Calculated properties

Task: estimate the r2SCAN result for Ti2B2C (Cmcm).
Answer: ρ(300 K) for 8 nm × 8 nm wire (r2SCAN, SOC-corrected where applicable) 22.4 μΩ·cm, τ_Drude (300 K, r2SCAN, SOC-corrected where applicable) 27.8 fs, Ziman resistivity ρ_e-ph at T = 77 K (r²SCAN plus SOC correction, if any) 0.32 μΩ·cm, r²SCAN intraband plasma frequency with spin-orbit coupling correction, if any 4.00 eV, temperature coefficient of the phonon-limited resistivity at room temperature (r2SCAN, with any spin-orbit correction) 0.527 % per K and ratio of worst-direction to best-direction resistivity in r2SCAN, after any SOC correction 1.35

Task: estimate the PBEsol result for silica (Cc).
Answer: computed minimum vertical gap between the valence and conduction bands 5.63 eV
In experiments on SiO2 (P42/mnm), the optical gap is 8.75 eV (single crystal, 290 K, optical absorption threshold).

Q: What does r2SCAN give for W6O15N (P2/m) (remark: the magnetic order is undecided)?
A: The net magnetization is 0.01 μB/atom.

Task: estimate the PBEsol result for CaAg5Cd (I-4m2).
Answer: incompressibility 85 GPa

Task: estimate the AMSET without the carriers' screening of phonons (r2SCAN's bands fitted to HSE06's, with spin-orbit coupling) result for magnesium polonide (P6_3mc).
Answer: polar optical phonon (POP) fraction of intrinsic electron scattering at 900 K 95 %, n-type power factor anisotropy at 900 K (AMSET, best-axis peak over worst-axis value at the same doping) 1.1, peak n-type thermoelectric power factor S²σ at 900 K along the most favorable axis, from AMSET 5.2 μW/(cm K²), σ (AMSET, n_e = 10¹⁹ cm⁻³, T = 900 K) 205 S/cm and AMSET-calculated mobility at 900 K for an electron concentration of 10¹⁹ cm⁻³ 128 cm²/Vs

Q: What does r2SCAN give for Tc3N2 (R-3m)?
A: The elastic shear modulus is 176 GPa and the Young's modulus (Y) is 456 GPa.

Task: estimate the r2SCAN+rVV10 result for NaLi2Bi (Fm-3m).
Answer: elastic shear modulus 23 GPa and Young's modulus (Y) 54 GPa

Task: estimate the PBEsol result for the (10-10) Be9O6N2 surface (P6_3/mmc).
Answer: IP 5.03 eV

Q: What does linear response in PBEsol give for CuBe (P2_13)?
A: The electron-phonon coupling strength is 0.65.

Q: What does r2SCAN give for CuAlS2 (P-4m2)?
A: The ΔH_f is -0.96 eV atom⁻¹.

Q: What does HSE06, on the structure from r2SCANh, of the electrons alone, at long wavelengths give for Sm8Si4O14Te5Se (I4_1/amd)?
A: The n (HSE06) is 2.405 and the HSE06-calculated refractive-index anisotropy Δn is 0.029.

Task: estimate the rev-vdW-DF2 result for IrS2 (P-3m1).
Answer: mean atomic volume 17.2 Å3/atom
In experiments on IrS2 (Pnma), the volume is 16.54 Å³/atom (diffraction).

Q: What does r2SCAN+U give for Ag2NiV2O7 (C2/c)?
A: The ρ is 5.22 g/cm^3 and the formation energy ΔE_cp relative to the most competing phases is 46 meV atom⁻¹.

Q: What does PBEsol give for the (211) Ti2RuRh surface (Fm-3m)?
A: The E_surf is 2.48 J m⁻².

Q: What does r2SCAN give for Ba3SnTe4Br2 (Cmc2_1)?
A: The mean atomic volume is 42.6 Å3/atom.

Q: What does HSE06 give for BiCd2BF4 (I-42d)?
A: The ΔH_f is -1.97 eV atom⁻¹.

Task: estimate the HSE06+D3 result for silver nitrate (R3c).
Answer: HSE06 maximum zone-center phonon frequency without the non-analytical term correction 1424 cm⁻¹, strongest IR line intensity normalized to the sum of all IR intensities, calculated with HSE06 88 %, IR intensity of the strongest mode (HSE06) 2524 km/mol per formula unit, summed intensity of all IR-active modes per unit volume with the HSE06 hybrid functional 44.30 km/mol per Å³ and ν (strongest IR line, HSE06) 1397 cm⁻¹

Q: What does r2SCAN+rVV10 give for LiSrAl2 (Cmcm)?
A: The ΔH_f is -0.17 eV atom⁻¹.

Q: What does r2SCAN give for Ag3Au3In (R3)?
A: The net magnetization is 0.00 μB/atom.

Q: What does r2SCAN give for Li3GeSb3Te7 (R3)?
A: The elastic shear modulus is 17 GPa and the Young's modulus (Y) is 42 GPa.

Task: estimate the r2SCAN+rVV10 result for GaSn2Ge2 (I-4).
Answer: ρ 5.51 g/cm^3, formation energy ΔE_cp relative to the most competing phases 79 meV atom⁻¹, E_coh 3.54 eV atom⁻¹ and N(E_F) 0.40 per eV per atom

Q: What does r2SCAN give for Ti2Ta (P6/mmm)?
A: The mean atomic volume is 17.7 Å3/atom.

Task: estimate the Boltzmann equation in r2SCAN, with Ta's mass set to 145 result for TiTaRu4AlSi (P4/mmm) (temperature: 300, mass of: Ta, mass: 145.0).
Answer: mean phonon Γ/ω at room temperature (r2SCAN BTE, atomic mass of one species altered) 0.37 %, wave-like tunneling fraction of the lattice thermal conductivity at room temperature from the Boltzmann transport equation in r2SCAN with the mass of one element altered 0.75 %, relative weight of four-phonon processes in the scattering of heat-conducting phonons at room temperature after changing the mass of one atomic species (r2SCAN Boltzmann transport) 3.1 % and Λ_50 at room temperature (phonon BTE, r2SCAN, mass of one element changed) 36.4 nm

Q: What does HSE06 give for Sc2Si4O11 (C2/c)?
A: The computed E_g is 6.80 eV.